{"compound": "MgYNO", "space_group": "P4/mmm", "method": "DFT-HSE06", "atomic volume [Å³/atom]": 12.6}
{"compound": "Ga4P3Sb", "space_group": "Amm2", "method": "DFT-r2SCAN", "atomic volume [Å³/atom]": 22.3}
{"compound": "AgAlSe₂", "space_group": "P3m1", "system": "+0.75% uniaxial deformation along [11̄00]", "method": "DFT-PBEsol", "atomic volume [Å³/atom]": 21.0, "experiment": "unstrained AgAlSe2 (I-42d): volume = 23.83 Å³/atom (diffraction)"}
{"compound": "AlB2-type TiB2", "space_group": "P6/mmm", "method": "DFT-HSE06", "atomic volume [Å³/atom]": 8.4, "experiment": "volume = 8.55 Å³/atom (diffraction)"}
{"compound": "In₂BiSbSe₄", "space_group": "P2/m", "system": "+1.6% (001) biaxial strain", "method": "vdW-DF2", "atomic volume [Å³/atom]": 32.9}
{"compound": "Bi₂Te₃", "space_group": "P2₁/m", "method": "DFT-r2SCAN", "atomic volume [Å³/atom]": 37.8, "experiment": "Bi2Te3 (R-3m): volume = 33.87 Å³/atom (diffraction)"}
{"compound": "LaCr₂Si₂C", "space_group": "P4/mmm", "system": "-1% uniaxial deformation along [001]", "method": "DFT-r2SCAN", "atomic volume [Å³/atom]": 14.4}
{"compound": "NiAu₂CuSn₂", "space_group": "Immm", "method": "DFT-PBEsol", "atomic volume [Å³/atom]": 17.3}
{"compound": "fergusonite YTaO₄", "space_group": "C2/c", "method": "r2SCAN+SOC", "atomic volume [Å³/atom]": 12.3, "experiment": "YTaO4 (P2/c): volume = 12.22 Å³/atom (diffraction)"}
{"compound": "TiCu₂", "space_group": "Fd3̄m", "method": "DFT-PBEsol", "atomic volume [Å³/atom]": 13.2}
{"compound": "CsIF", "space_group": "I4/mmm", "method": "r2SCAN+SOC", "atomic volume [Å³/atom]": 34.5}
{"compound": "CaZn₃", "space_group": "Pm3̄m", "method": "PBEsol+D3(BJ)", "atomic volume [Å³/atom]": 17.9}
{"compound": "LaPt₂Ag₃", "space_group": "P6/mmm", "method": "SevenNet-l3i5 (machine-learned potential)", "atomic volume [Å³/atom]": 20.6}
{"compound": "rhombohedral Sb₂Te₃", "space_group": "R3̄m", "method": "rVV10", "atomic volume [Å³/atom]": 34.1, "experiment": "volume = 31.24 Å³/atom (diffraction)"}
{"compound": "ordered LiGaSe₀.₅Te₁.₅", "space_group": "C2", "method": "DFT-PBEsol", "atomic volume [Å³/atom]": 27.6}
{"compound": "InGaS₂Se", "space_group": "Cmc2₁", "method": "HSE06+D3(BJ)", "atomic volume [Å³/atom]": 22.4}